With PBE, we obtain for NaTi₂O₃ [P-3m1] an energy of formation of -2.45 eV/atom.
Calculations on TaNbCN [P-6m2] (2/2 superlattice) with LDA (remark: doubtful: it includes the strain energy of another functional's geometry) yield an energy of formation of -0.95 eV/atom.
Calculations on A15 trivanadium silicide [Pm-3n] with LDA (remark: doubtful: it includes the strain energy of another functional's geometry) yield an energy of formation of -0.52 eV/atom. When it is measured, the formation enthalpy is -163 kJ/mol (give or take 0.018, at 298.15 K, by fluorine combustion calorimetry).
Calculations on InGaAlAs₃ [Pc] (2/2 superlattice) with revPBE (remark: doubtful: it includes the strain energy of another functional's geometry) yield an energy of formation of -0.34 eV/atom.
With MACE-MPA-0 (machine-learned potential), we obtain for ordered Mo₀.₅W₀.₅Ru₂Co [P-6m2] (1/1 superlattice) an energy of formation of 0.12 eV/atom.
Calculations on Co2Ir2NiCu3 [P2] (1 + 1 superlattice) with PBE yield an energy of formation of 0.11 eV/atom.
Calculations on an atomically thin sheet of indium(II) telluride with PBE+D3(BJ) yield an energy of formation of -0.19 eV/atom.
With PBEsol, we obtain for lithium gallium diselenide [P-3m1] an energy of formation of -0.78 eV/atom.
Calculations on AgAuCuIn [Pmm2] (1 + 1 superlattice) with WC (remark: doubtful: it includes the strain energy of another functional's geometry) yield an energy of formation of -0.02 eV/atom.
Calculations on Pd2PbGe [Pmn21] with LAK (remark: doubtful: it includes the strain energy of another functional's geometry) yield an energy of formation of -0.23 eV/atom.
With PET-OMat-S (machine-learned potential), we obtain for ZrSnS₄ [Cmmm] an energy of formation of -0.83 eV/atom.
With SCAN, we obtain for ordered GaSb₀.₇₅As₀.₂₅ [Cm] (remark: doubtful: it includes the strain energy of another functional's geometry) an energy of formation of -0.16 eV/atom.
With r2SCAN, we obtain for SrEuSi₄ [I-4m2] an energy of formation of -0.49 eV/atom.
Calculations on TaSnSe₄ [P2/m] with PBE+D3(BJ) yield an energy of formation of -0.54 eV/atom.
Calculations on a sheet of WSe2 with rev-vdW-DF2 yield an energy of formation of -0.48 eV/atom.
Calculations on TaNbPSbS2 [Cm] (1 + 1 superlattice) with PBEsol (remark: doubtful: it includes the strain energy of another functional's geometry) yield an energy of formation of -0.70 eV/atom.
With PBE, we obtain for YAl₂Ge₂ [P-3m1] an energy of formation of -0.42 eV/atom.
With PBEsol, we obtain for HfTaN₂ [P-6m2] (remark: doubtful: it includes the strain energy of another functional's geometry) an energy of formation of -1.54 eV/atom.
Calculations on ordered YAlSi₀.₅Ge₀.₅ [Amm2] (1/1 superlattice) with rSCAN (remark: doubtful: it includes the strain energy of another functional's geometry) yield an energy of formation of -0.72 eV/atom.
With r2SCAN, we obtain for CoCuAl₂ [P4/mmm] (remark: doubtful: it includes the strain energy of another functional's geometry) an energy of formation of -0.42 eV/atom.
Calculations on MgZnO2 [Pmc21] with PBE (remark: doubtful: it includes the strain energy of another functional's geometry) yield an energy of formation of -1.94 eV/atom.
With SevenNet-l3i5+D3(BJ) (machine-learned potential), we obtain for ordered InAl₀.₅Ga₀.₅O₃ [P-6m2] (1/1 superlattice) an energy of formation of -2.07 eV/atom.
With PBEsol, we obtain for GeC₃ [P-4m2] an energy of formation of 0.83 eV/atom.
With PBE, we obtain for PtPdSi₂ [P2₁/m] an energy of formation of -0.62 eV/atom.
With LDA, we obtain for ordered Ga₁.₅Al₀.₅NSb [Cm] an energy of formation of -0.25 eV/atom.
Calculations on Hf2SnSiO8 [Pc] (2 + 2 superlattice) with PW91 (remark: doubtful: it includes the strain energy of another functional's geometry) yield an energy of formation of -2.82 eV/atom.
Calculations on ordered NaTa₀.₅Nb₀.₅O₃ [R3] with PBEsol (remark: doubtful: it includes the strain energy of another functional's geometry) yield an energy of formation of -2.60 eV/atom.
With r2SCAN, we obtain for HfScV₂Al₄Sb₄ [C222] (2/2 superlattice) (remark: doubtful: it includes the strain energy of another functional's geometry) an energy of formation of -0.15 eV/atom.
Calculations on Ti₂MoWCN [Imm2] (1/1 superlattice) with revTPSS (remark: doubtful: it includes the strain energy of another functional's geometry) yield an energy of formation of -0.61 eV/atom.
With PET-OMat-S+D3(BJ) (machine-learned potential), we obtain for cubic perovskite potassium tin triiodide an energy of formation of -1.10 eV/atom.
Calculations on ordered EuSe₀.₅Te₀.₅ [P4/mmm] with PBEsol yield an energy of formation of -1.85 eV/atom.
With PET-OMAD-S (machine-learned potential), we obtain for CsInCl3 [Fm-3m] an energy of formation of -1.50 eV/atom.